## tetragonal VBaNa<sub>2</sub>S<sub>4</sub> (No. 114)
DFT (r2SCAN) results
volume: 23.6 Å³ per atom

## tetragonal Bi<sub>2</sub>SrO<sub>4</sub> (No. 123)
r2SCAN+rVV10 results
volume: 20.8 Å³ per atom

## tetragonal Bi<sub>2</sub>Zn<sub>2</sub>Ba (No. 129)
DFT (r2SCAN) results
volume: 28.8 Å³ per atom

## Tl2Pt(CN)4 (P-1)
DFT (r2SCAN) results
volume: 18.8 Å³ per atom
experiment: Tl2Pt(CN)4 (P21/c): volume = 19.66 Å³/atom (diffraction)

## cubic AlNaCs<sub>2</sub>F<sub>6</sub> (No. 225), no spin
DFT (r2SCAN) results
volume: 15.9 Å³ per atom
experiment: AlNaCs2F6 (R-3m): volume = 16.42 Å³/atom (diffraction)

## K2Mg(CO3)2 (Cm)
PBE0 results
volume: 13.4 Å³ per atom

## hexagonal SnSeS (No. 186)
r2SCAN+rVV10 results
volume: 24.8 Å³ per atom

## Sr4Bi2O (I4/mmm)
DFT (r2SCAN) results
volume: 31.6 Å³ per atom

## monoclinic lithium metaborate (No. 4)
r2SCANh results
volume: 9.3 Å³ per atom
experiment: LiBO2 (P21/c): volume = 9.26 Å³/atom (diffraction)

## hexagonal Hg<sub>15</sub>Mn<sub>2</sub>S<sub>3</sub> (No. 187)
DFT (PBEsol) results
volume: 22.3 Å³ per atom

## rhombohedral silicon carbide (No. 166)
DFT (PBE) results
volume: 10.8 Å³ per atom
experiment: SiC (27-layer polytype, R3m): volume = 10.34 Å³/atom (diffraction)

## monoclinic LiBe<sub>2</sub>BO<sub>3</sub>Cl<sub>2</sub> (No. 5)
r2SCAN+rVV10 results
volume: 14.2 Å³ per atom

## hexagonal V<sub>2</sub>BAs (No. 194)
DFT (PBE) results
volume: 12.4 Å³ per atom

## monoclinic TiLu<sub>2</sub>O<sub>5</sub> (No. 15)
DFT (PBE) results
volume: 12.9 Å³ per atom

## tetragonal Al<sub>2</sub>Rh<sub>2</sub>V (No. 99)
DFT (r2SCAN) results
volume: 13.3 Å³ per atom

## V2CrBC2 (Cmcm)
DFT (r2SCAN) results
volume: 8.7 Å³ per atom